First-principles data

WC run on RhCaGeSi2 in I4mm finished: average DOS within approximately ±0.2 eV of the Fermi level = 0.396 states/eV per atom
hybrid DFT (HSE06) run on Zn5Hg2S4Se3 in Cm finished: computed largest spacing between adjacent energy levels near the Fermi level = 0.764 eV, computed gap between the highest occupied and lowest unoccupied levels = 0.764 eV
DFT (PBEsol) run on Y5Si3 in P63/mcm, Al substituting for Si, 1 in 12 finished: average DOS within approximately ±0.4 eV of the Fermi level = 0.721 states/eV per atom
hybrid DFT (HSE06) run on ZrTaRu, (110) film, about 11 Å thick finished: average DOS within approximately ±0.2 eV of the Fermi level = 0.614 states/eV per atom
SOGGA run on ordered Sn0.125Ge0.8125Si0.0625 in Cm, neutral Sn interstitial (Sn_i), cell size N_atoms = 32 (remark: doubtful: a label or description may not fit the structure that was computed) finished: average DOS within approximately ±0.4 eV of the Fermi level = 0.141 states/eV per atom
PBEsol+DMFT run on SmRu2Ge2 in I4/mmm, (100) surface, 4.2 Å film finished: largest screened d-shell local moment in the paramagnetic phase = 0.317 Bohr magnetons, maximum equal-time d-shell moment = 1.538 Bohr magnetons, ratio of the quasiparticle effective mass to the band mass = 1.332
DSH run on α-Ta2SrO6, Re replacing Ta (Re_Ta), 1/8 substitution finished: computed gap between the highest occupied and lowest unoccupied levels = 2.718 eV, total magnetization of the cell = 2 Bohr magnetons
DFT (r2SCAN) run on CsAsH2 in Cm, (010)-oriented surface, 11.9-Å-thick slab finished: electron affinity = 1.4 eV
hybrid DFT (HSE06) run on β-GaNaO2 finished: cell length a = 5.565 angstrom, length of lattice vector b = 7.138 angstrom, c-axis length = 5.329 angstrom, D_calc = 3.913 g/cc, average nearest-neighbour interatomic distance = 1.955 angstrom, shortest interatomic contact = 1.839 angstrom [expt.: a = 5.498, b = 7.206, c = 5.298 Å (diffraction, on the paper's own axes), density 3.91 g/cm³ (β-NaFeO2 type)]
hybrid DFT (HSE06) run on AuScBa2O6 in Fm-3m, F replacing O (F_O), 1/24 substitution finished: computed largest spacing between adjacent energy levels near the Fermi level = 1.772 eV, computed gap between the highest occupied and lowest unoccupied levels = 1.772 eV, total magnetization of the cell = 1 Bohr magnetons, largest local spin magnetic moment μ_spin = 0.403 Bohr magnetons
DFT (r2SCAN) run on BiMgK in P4/nmm, neutral Mg-site vacancy (V_Mg), cell size N_atoms = 24 (remark: doubtful: the moment doesn't fit the electron count, so bands are partly filled on this k-mesh) finished: total magnetization of the cell = 0.848 Bohr magnetons, largest local spin magnetic moment μ_spin = 0.110 Bohr magnetons
DFT (r2SCAN) run on Al3IrNb2, film with its surfaces parallel to the (10-10) planes, ca. 9 Å thick, in the ordered crystal's own setting finished: vacuum work function = 3.9 eV